{"formula": "AcSCl", "sg": "F4̄3m", "xc": "DFT (r2SCAN)", "lattice constant a [Å]": 7.060, "density [g/cm³]": 5.561, "mean distance to the nearest neighbour [Å]": 3.057, "mean distance from S to its 4 nearest neighbours [Å]": 3.057}
{"formula": "SrVF₆", "sg": "R3̄m", "xc": "PBEsol+U", "largest spin moment on one atom [μB]": 0.973}
{"formula": "K2BaO2", "sg": "P-3m1", "xc": "BEEF-vdW", "mean electron mass [electron masses]": 0.43}
{"formula": "MgTiIrRh", "sg": "F4̄3m", "xc": "DFT-PBEsol", "remark": "doubtful", "electron-phonon coupling constant λ": 0.033, "electrons' mean free path at 300 K [nm]": 65.98}
{"formula": "titanium disulfide", "sg": "R3m", "case": "keeping the TiSe₂ lattice", "xc": "rVV10", "lowest optical phonon at the zone centre (negative if imaginary) [cm⁻¹]": -56.44}
{"formula": "HgMg₅S₃Se₃", "sg": "P3m1", "xc": "DFT (LDA)", "volume [Å³ per atom]": 24.0}
{"formula": "YAlIn₂F₈", "sg": "P1̄", "xc": "DFT (LDA)", "energy of formation [eV per atom]": -3.27}
{"formula": "Ta₃Mo₂Rh", "sg": "P4/mmm", "xc": "DFT-PBEsol", "energy of formation [eV per atom]": -0.28}
{"formula": "Ga₅Al₂As₄Sb₃", "sg": "R3m", "case": "-1.5% equibiaxial strain in (101̄0)", "xc": "GAM", "energy relative to the unstrained cell [meV/atom]": 4.251, "mean in-plane stress, positive in tension [GPa]": -1.637}
{"formula": "BaSrFe2Rh2P4", "sg": "C222", "xc": "DFT (r2SCAN)", "mean distance from Sr to its 22 nearest neighbours [Å]": 3.608}
{"formula": "LuPd", "sg": "P2₁/m", "experiment": "LuPd (Pm-3m): volume = 20.04 Å³/atom (diffraction)", "xc": "hybrid DFT (HSE06)", "volume [Å³ per atom]": 21.3}
{"formula": "LaCuSi", "sg": "P6₃/mmc", "case": "keeping the LaZnSi lattice", "xc": "DFT (r2SCAN)", "lowest optical phonon at the zone centre (negative if imaginary) [cm⁻¹]": 74.04}
{"formula": "lanthanum scandate", "sg": "P2₁/m", "xc": "DFT-PBEsol", "remark": "without LO-TO splitting", "top optical phonon [cm⁻¹]": 601}
{"formula": "VWS₂Te₂", "sg": "P3m1", "xc": "DFT (r2SCAN)", "remark": "doubtful: it includes the strain energy of another functional's geometry", "energy of formation [eV per atom]": -0.55}
{"formula": "aluminum arsenate", "sg": "F4̄3m", "experiment": "AlAsO4 (P3121): volume = 13.68 Å³/atom (diffraction)", "xc": "PET-OMAD-S (machine-learned potential)", "volume [Å³ per atom]": 20.6}
{"formula": "ordered BeZn₀.₅Cd₀.₅Te₂", "sg": "Pm", "xc": "DFT (r2SCAN)", "volume [Å³ per atom]": 26.9}